Simulation summary

optB86b-vdW gives silicon diselenide (SiSe$_2$) (P6$_3$22) a volume of 34.1 Å³ per atom. When SiSe2 (Ibam) is measured, the volume is 28.28 Å³/atom (diffraction). HSE06 predicts that CoAg (R-3m) (at 4 GPa) has a density of states within about 0.2 eV of the Fermi level of 0.460 states/eV per atom, a spin polarisation near the Fermi level of -53.63 % and a largest spin moment on one atom of 2.194 μB.